Calculated properties

According to DFT (PBEsol), AlIn2Sb3 (P3m1) has a unit-cell parameter a of 4.527 angstrom, a c-axis lattice parameter of 11.06 angstrom, a mass density of 5.259 g/cc and a mean nearest-neighbor separation of 2.739 angstrom.

At the DFT (PBEsol) level, manganese gallium nitride (P4/mmm) (+3% biaxial (001) strain at constant perpendicular cell length) (remark: not the ground state; doubtful: the cells may be in different spin or electronic states, so their differences needn't come from the stated change) shows a mean nearest-neighbor separation of 2.053 angstrom and a minimum first-shell distance around Ga of 2.674 angstrom.

At the DFT (LDA) level, RuNi (P4/mmm) shows a V/N of 11.7 Å³/atom.

At the DFT (LDA) level, lithium zirconium nitride (P-3m1) shows a calculated Eg of 1.68 eV.

According to rev-vdW-DF2, ReSSe (P63mc) has an average DOS within approximately ±0.2 eV of the Fermi level of 0.754 states/eV per atom.

According to PET-OMat-S (machine-learned potential), 6H-silicon carbide ((10-10)-plane biaxial strain: +1%) has a V/N of 10.7 Å³/atom. As measured, unstrained SiC (6-layer polytype, P63mc) has a volume of 10.36 Å³/atom (diffraction).

At the DFT (PBEsol) level, tungsten carbide (P6_3mc) (in the WN lattice) (remark: doubtful) shows an average DOS within approximately ±0.2 eV of the Fermi level of 0.232 states/eV per atom.

According to PET-OMat-S (machine-learned potential), CsCl-type CdSc has a longitudinal acoustic velocity (polycrystalline average) of 4.308 km/s, a polycrystalline transverse sound velocity of 2.354 km/s and a θD from elastic constants of 277.8 K.

At the HSE06@PBE level, Mg4SnSiO8 (P3m1) (+1.5% uniaxial strain along [0001], other dimensions held) shows a calculated Eg of 4.61 eV.

At the WC level, Co3Ru (Cmmm) shows an average DOS within approximately ±0.2 eV of the Fermi level of 1.588 states/eV per atom, a ⟨vF⟩ of 2.664 10⁵ m/s, a spin polarisation of the electronic states near the Fermi level of -25.13 % and a maximum local spin moment of 1.681 μB.

According to PET-MAD-S 1.6 (machine-learned potential), Ga5CuSe8 (P-42m) has a V/N of 24.0 Å³/atom.

At the PBE+U level, strontium stannate (Pm-3m) (in the SrRuO3 lattice) shows a calculated Eg of 2.38 eV. When unstrained SrSnO3 (Pnma) is measured, the optical gap is 4.1 eV (roughly, an indirect gap, at an unstated temperature).

At the DFT (PBE) level, MgSrS2 (R-3m) (+1% [11-20] uniaxial strain) shows a V/N of 22.6 Å³/atom.

At the DFT (PBEsol) level, lithium strontium orthosilicate (P3_121) (strained +2.25% in shear between [11-20] and [1-100]) shows an effective mass of electrons of 0.60 m₀.

At the HSE06@PBE level, W2S3Se (P3m1) shows a calculated Eg of 1.40 eV.

At the HSE03 level, AgBiO2 (P6_3/mmc) shows a calculated direct gap Eg,dir of 2.501 eV.